Simulation summary

rhombohedral Mg2NCl (R-3m) by DFT (r2SCAN) → density 2.55 g/cm³, energy above competing phases 113 meV/atom, cohesive energy 3.65 eV/atom
monoclinic KBiFe2O5 (P2/c), double counting: following, kelvin: 600 by PBEsol+DMFT at 600 K → magnetic ions' share of the states at the poorer edge of the gap by DMFT, taken as 0 if there is no gap or a wide band sets it 33 %
hexagonal Cs3AuO (P63/mmc) by DFT (r2SCAN) → formation energy -0.85 eV/atom
tetragonal Li3Mn(CN2)N (P4/nmm) by r2SCAN+rVV10 → formation energy -0.69 eV/atom
K2ScCrF6 (Fm-3m) by hybrid DFT (HSE06) → band gap by HSE06 0.79 eV
Na2LiRhH4 (I4/mmm) by PBE0 → formation energy -0.39 eV/atom
Mg3SiO4F2 norbergite by DFT (r2SCAN) → density 3.21 g/cm³, energy above competing phases -5 meV/atom, cohesive energy 5.61 eV/atom; vs measured: density 3.194 g/cm³ (norbergite, 298 K, X-ray diffraction)
trigonal BaSrAsI (P-3m1) by DFT (r2SCAN) → density 4.51 g/cm³, energy above competing phases 13 meV/atom, cohesive energy 3.71 eV/atom
UIrGe (Pnma) by DFT (r2SCAN) → formation energy -0.76 eV/atom
monoclinic Sr2ZrTiSe6 (P21/m) by r2SCAN+D3 → formation energy -1.80 eV/atom
orthorhombic ZnZrN2 (Pna21) by hybrid DFT (HSE06) → computed least direct gap 4.05 eV
Ti3Co (Cmcm) by DFT (PBE) → net magnetic moment 0.00 μB/atom
tetragonal ZrNbSi (P4/nmm) by PBEsol, Reuss's bound at 300 K → Reuss bulk modulus at 300 K by PBEsol 158 GPa
Na2Gd3F11 (P1) by DFT (PBE) → formation energy -3.72 eV/atom
orthorhombic BaThSe3 (Pnma), species: Se, start: crystal by DFT (r2SCAN) (remark: the crystal is unstable) → energy to give off solid Se 2.84 eV per Se atom
YbMn2Sb2 (P-3m1) by r2SCAN+rVV10 → largest atomic moment 4.18 μB, magnetisation 0.00 T, size of the spin polarisation at Fermi level 0.0 %; vs measured: ordered moment 3.6 μB (for Mn, give or take 0.1, by neutron diffraction)
cubic KTaBr6 (F-43m) by r2SCAN+rVV10 → net magnetic moment 0.00 μB/atom
rhombohedral KTlAl2O4 (R-3m) by DFT (r2SCAN) → density 4.60 g/cm³, cohesive energy 5.21 eV/atom
monoclinic LiLa(CO3)2 (C2/c) by DFT (r2SCAN) → formation energy -2.34 eV/atom
monoclinic Sr2LaSbO6 (P21/c) by hybrid DFT (HSE06) → computed least direct gap 5.72 eV
trigonal Ga2HfTe4 (P-3m1) by hybrid DFT (HSE06) → computed band gap 0.47 eV
tetragonal SrFeO4 (I41/amd) by DFT (PBE) → largest atomic moment 1.13 μB, magnetisation 0.00 T, lead of parallel spins over the best other order -24 meV per magnetic atom
tetragonal NiPdS2 (P-4m2) by DFT (r2SCAN) → shear modulus 22 GPa, Young's modulus 63 GPa
SrSe2O5 (P-1) by r2SCAN+rVV10 → density 4.35 g/cm³, energy above competing phases -24 meV/atom, cohesive energy 4.33 eV/atom
orthorhombic KCrVF6 (Cmc21) by r2SCAN+U → computed band gap 1.74 eV
monoclinic LiMnPd2O6 (C2/m) by r2SCAN+U (remark: the magnetic order is undecided) → largest atomic moment 3.38 μB, magnetisation 0.40 T, lead of parallel spins over the best other order 0.0 meV per magnetic atom
monoclinic Th(SO4)(TeO3) (P21/c) by hybrid DFT (HSE06) → computed band gap 5.54 eV
triclinic ICl3 (P-1) by hybrid DFT (HSE06) → computed least direct gap 3.12 eV
Na4Ni2Sn5O14 (C2) by r2SCAN+U → net magnetic moment 0.00 μB/atom
Sb6O13 (Imm2) by DFT (r2SCAN) → computed least direct gap 2.74 eV
cubic Pt8B (Fm-3m) by DFT (r2SCAN) → formation energy -0.04 eV/atom
monoclinic PbSiO3 (P21/c) by DFT (r2SCAN) → computed band gap 3.77 eV